| Compound | Symmetry | System | Functional | Remark | Result | measured |
|---|---|---|---|---|---|---|
| (Ta, O)-codoped MoSe2 (10^20.6 and 10^16.3 cm⁻³, respectively) grown at 1100 °C with anion share 0 under a hydrogen partial pressure of 10^−4 bar and post-annealed at 675 °C | - | - | Our DFT code (r2SCAN) | - | base-10 logarithm of the hole concentration per cm³ 20.60; log10 of the solid solubility limit in atoms/cm³ 20.98; supersaturation Δμ -0.259 eV | - |
| MgAl2GeAs4 | I-4 | - | r²SCAN | - | V/N 24 Å³/atom | - |
| Re3B | Cmcm | - | PBEsol | - | volumetric mass density 19.36 g/cm³; DOS at the Fermi level 0.56 per eV per atom | density 19.355 g/cm³ (X-ray) |
| La2SbO2 | Cmce | - | HSE06 | - | calculated energy gap 1.0 eV | La2SbO2 (anti-ThCr2Si2 type tetragonal, I4/mmm): band gap 0.17 eV (film, optical absorption) |
| CsBr2F | P-6m2 | - | r²SCAN | - | E_f -1.5 eV per atom | - |
| SrAl2S4 | Cccm | - | r²SCAN | - | net magnetic moment μ 0.0 μB/atom | - |
| ScSBr | Pmmn | - | rev-vdW-DF2 | - | calculated energy gap 1.9 eV | - |
| Ca3(BO3)2 | R-3c | - | r²SCAN | - | r2SCAN electronic dielectric constant 3.01 | - |
| In2AsP at a strain of −2% | - | - | VASP (HSE06, coarse mesh) | - | log10 of the direct eeh Auger coefficient -30.33 cm⁶/s; lower of the Γ–X and Γ–L valley separations 0.849 eV | - |
| ThRu2Ge2(001) surface | I4/mmm | a different cut | r²SCAN | - | work function 2.8 eV | - |
| PdPb2(111) surface | Fm-3m | - | r2SCAN+rVV10 | - | work function 3.9 eV | - |
| CsLaRu4Ge4 | P4/mmm | - | PBE | - | net magnetic moment μ 0.0 μB/atom | - |
| Zn3Sb4O6F6 | I-43m | - | r2SCAN (on a learned potential's structures, which DFT didn't relax again where its forces were small, with any size correction from that potential's own relaxations) | - | Em(V_Zn) 1.41 eV | - |
| 4H polytype of SiC containing 10^16.2 Al dopant atoms/cm³ after 1400 °C growth in a 10^−4 bar hydrogen ambient with anion share 0.9 followed by annealing at 1250 °C | - | - | VASP (PBEsol) | hydrogen from H2 or its compound with the anion, whichever gives it the lower chemical potential | base-10 logarithm of the hole concentration per cm³ 16.10; log10 of the solid solubility limit in atoms/cm³ 19.83; supersaturation Δμ -1.63 eV | - |
| Ta2Be | I4/mcm | - | r²SCAN | - | V/N 15 Å³/atom | - |
| MgTiF6 | R-3 | - | r²SCAN | - | V/N 13 Å³/atom | - |
| TlI | Fm-3m | - | HSE06 | - | calculated Eg^dir 2.75 eV; calculated fundamental gap including spin–orbit effects 2.37 eV | TlI (Cmcm): band gap 2.8 eV |
| Co2BeSi | Fm-3m | - | PBEsol | - | net magnetic moment μ 0.0 μB/atom | - |
| BaCdOSe | P63mc | - | HSE06 | - | calculated energy gap 2.7 eV | - |
| CdTe, doped with 10^18 cm⁻³ As, grown at 600 °C with anion share 0.2 and 10^0 bar of hydrogen | - | - | VASP (PBEsol) | - | base-10 logarithm of the hole concentration per cm³ 17.86; log10 of the solid solubility limit in atoms/cm³ 19.21; supersaturation Δμ -0.338 eV | - |
| ThAuAl(20-21) surface | P-62m | - | r2SCAN+rVV10 | - | γ_surf 1.5 J/m² | - |
| CaZnOS | P63mc | - | r2SCAN+rVV10 | - | net magnetic moment μ 0.0 μB/atom | - |
| GaOCl | Pmmn | - | r2SCAN+rVV10 | - | net magnetic moment μ 0.0 μB/atom | - |
| SrCuSb | P63/mmc | (10-12) surface | r2SCAN+rVV10 | - | work function 3.4 eV | - |
| PbAcI | P-3m1 | - | vdW-DF-cx | - | E_f -0.8 eV per atom | - |
| CuInSeS | I212121 | - | r2SCAN+rVV10 | - | volumetric mass density 5.34 g/cm³; decomposition energy ΔEd (compound minus competing phases) 4 meV/atom; cohesion energy 3.72 eV per atom | - |
| cubic perovskite BaZrO3 | - | - | r2SCAN+rVV10 | - | V/N 15 Å³/atom | volume 14.73 Å³/atom (diffraction) |
| KNaMoO4 | Cmcm | - | r²SCAN | - | electron self-trapping energy 1.19 eV; self-trapped electron level depth 2.64 eV; energy level below the CBM of an electron self-trapped on Mo 2.64 eV | - |
| Mg8Os3SiH18 | Pm-3m | - | r²SCAN | - | volumetric mass density 4.75 g/cm³; decomposition energy ΔEd (compound minus competing phases) 5 meV/atom; cohesion energy 3.20 eV per atom | - |
| CaSc4Ga5 | Cmcm | - | PBE | - | V/N 21 Å³/atom | - |
| MgWO4·2H2O | P21/c | - | r²SCAN | - | E_f -1.8 eV per atom | - |
| +1% strained surface of NC–Si(O)–NH–Si–Cl dimers | - | - | PBE | - | strain and crowding energy E_strain+crowding 0.93 eV per dimer; ionization energy 6.56 eV | - |